First-principles data

Q: What does PBEsol, harmonic, on the crystal relaxed again in that give for CaWO4 (space group I41/a) (remark: without LO-TO splitting)?
A: The highest phonon wavenumber at q = 0 (without LO–TO splitting) is 906 cm-1.
Measurements on it find a highest zone-centre phonon of 912 cm⁻¹ (scheelite, single crystal, Raman, Ag mode).

Q: What does HSE06+D3 give for β-manganous sulfide (space group F-43m) (remark: without LO-TO splitting)?
A: The highest phonon wavenumber at q = 0 (without LO–TO splitting) is 301 cm-1.
In experiments on MnS (rock salt, Fm-3m), the highest zone-centre phonon is 185 cm⁻¹ (infrared reflectance).

Task: estimate the BEEF-vdW result for cubic stannous telluride (remark: negative for an imaginary frequency, so the structure is unstable in this method; without LO-TO splitting).
Answer: highest phonon wavenumber at q = 0 (without LO–TO splitting) -58 cm-1
Experimentally, SnTe (Fm-3m) has a zone-centre TO phonon of 3.2 meV (rock salt, 4 K).

Q: What does RPBE give for zirconium silicon sulfide (space group P4/nmm) (remark: without LO-TO splitting)?
A: The highest phonon wavenumber at q = 0 (without LO–TO splitting) is 334 cm-1.
Experiment gives it a highest zone-centre phonon of 347 cm⁻¹ (tetragonal PbFCl-type, single crystal, 300 K, Raman spectroscopy).

Task: estimate the PBE result for rock-salt europium monoselenide (remark: without LO-TO splitting).
Answer: highest phonon wavenumber at q = 0 (without LO–TO splitting) 133 cm-1
When it is measured, the zone-centre TO phonon is 127.8 cm⁻¹ (cubic, 300 K, IR measurement).

Q: What does BEEF-vdW give for RuO2 (space group P42/mnm) (remark: without LO-TO splitting)?
A: The highest phonon wavenumber at q = 0 (without LO–TO splitting) is 660 cm-1.
When RuO2 (P42/mnm) is measured, the highest zone-centre phonon is 716 cm⁻¹ (rutile, single crystal, B2g, highest of Raman-active modes only, Raman scattering).

Task: estimate the PET-MAD, harmonic, on a structure that the potential relaxed and DFT didn't result for pyrochlore yttrium dititanate (remark: without LO-TO splitting).
Answer: highest phonon wavenumber at q = 0 (without LO–TO splitting) 765 cm-1

Task: estimate the r2SCAN+D3 result for zero-dimensional perovskite Cs4PbBr6 (space group R-3c) (remark: without LO-TO splitting).
Answer: highest phonon wavenumber at q = 0 (without LO–TO splitting) 125 cm-1
As measured, Cs4PbBr6 (R-3c) has a highest zone-centre phonon of 126 cm⁻¹ (film, Raman spectroscopy).

Task: estimate the LAK result for YVO4 (space group I41/amd) (remark: without LO-TO splitting).
Answer: highest phonon wavenumber at q = 0 (without LO–TO splitting) 906 cm-1
As measured, it has a highest zone-centre phonon of 890 cm⁻¹ (spontaneous Raman).

Q: What does r2SCAN+D4 give for orthorhombic terbium manganite (remark: without LO-TO splitting)?
A: The highest phonon wavenumber at q = 0 (without LO–TO splitting) is 653 cm-1.
In the lab, it shows a highest zone-centre phonon of 612.2 cm⁻¹ (powder, polarized micro-Raman at room temperature).

Task: estimate the vdW-DF2 result for wolframite nickel tungsten oxide (remark: without LO-TO splitting).
Answer: highest phonon wavenumber at q = 0 (without LO–TO splitting) 800 cm-1
When NiWO4 (P2/c) is measured, the highest zone-centre phonon is 892 cm⁻¹ (monoclinic wolframite, single crystal, 300 K, polarized Raman scattering).

Task: estimate the PET-OMAD, harmonic, on a structure that the potential relaxed and DFT didn't result for NaCl-type calcium monoselenide (remark: without LO-TO splitting).
Answer: highest phonon wavenumber at q = 0 (without LO–TO splitting) 179 cm-1
In the lab, CaSe (Fm-3m) shows a highest zone-centre phonon of 168 cm⁻¹ (single crystal, infrared reflection).